Simulation summary

magnesium (Mg) (#139), compare: elements by PBEsol → PBEsol equilibrium volume 22.51 Å³ per atom, energy of formation ΔE$_{f}$ (GGA-PBEsol) 0.030 eV/atom; vs experimental value: Mg (P63/mmc): volume 23.24 Å³/atom (diffraction)
U3Ir4Ge4 (Immm) by r2SCAN → ΔH$_{f}$ -0.68 eV/atom